Crystal & Space group & measured & Functional & Remark & Bulk modulus [GPa] \\
\hline
RbZnSbI6 & P312 & - & MACE-MPA-0 (machine-learned potential) & - & 9 \\
YScAg2 intermetallic & Fm-3m & - & DFT (PBEsol) & - & 83 \\
CoPt7 intermetallic & I4/mmm & - & MACE-MPA-0 (machine-learned potential) & - & 258 \\
AgCu2Al4 intermetallic & Cmmm & - & DFT (PBEsol) & - & 107 \\
Co4MnFe3 intermetallic & Im-3m & - & MEAM (force field) & - & 207 \\
LaAu3Cu2 & P6/mmm & - & MACE-MPA-0 (machine-learned potential) & - & 96 \\
BaAg5 intermetallic & F-43m & - & PET-OMat-S (machine-learned potential) & - & 53 \\
Ga2TeS4 & C2/m & - & rVV10 & - & 22 \\
RbKTl2Au4Te4 & C2/m & - & PET-MAD-S 1.6 (machine-learned potential) & - & 33 \\
silver copper indium selenide (AgCu2InSe4) & I-42m & - & DFT (PBEsol) & - & 67 \\
Sr2SnAgN & P4/mmm & - & PET-OMAD-S (machine-learned potential) & - & 50 \\
ScTiSnN & P-3m1 & - & DFT (PBEsol) & - & 133 \\
CaMnCr4Se8 & F-43m & - & MACE-MPA-0 (machine-learned potential) & - & 63 \\
indium aluminum nitride (In6AlN7) & I-4m2 & - & DFT (PBEsol) & - & 143 \\
In2Al3As3P2 & Imm2 & - & PET-OMat-S (machine-learned potential) & - & 63 \\
VCrNi10 intermetallic & C2/m & - & DFT (r2SCAN) & doubtful & 206 \\
MnCoNiTl intermetallic & F-43m & - & PET-OMat-S (machine-learned potential) & - & 118 \\
zinc nickel oxide (Zn5NiO6) & C2/m & - & PET-OMat-S (machine-learned potential) & - & 165 \\
CuInSn intermetallic & F-43m & - & DFT (r2SCAN) & - & 73 \\
HfTi2CuAu2Al3 & Amm2 & - & SevenNet-0 (machine-learned potential) & - & 135 \\
CaCu2P & I-4m2 & - & DFT (PBEsol) & - & 84 \\
lanthanum gallium silicide (LaGa6Si) & P4/mmm & - & DFT (PBEsol) & - & 73 \\
rock-salt stannous selenide & Fm-3m & SnSe (alpha-SnSe, GeS type, orthorhombic Pnma): bulk modulus = 31.1 GPa (synchrotron powder XRD in DAC) & DFT (r2SCAN) & - & 53 \\
LaMnAsO6 & P312 & - & PET-OMat-S (machine-learned potential) & - & 145 \\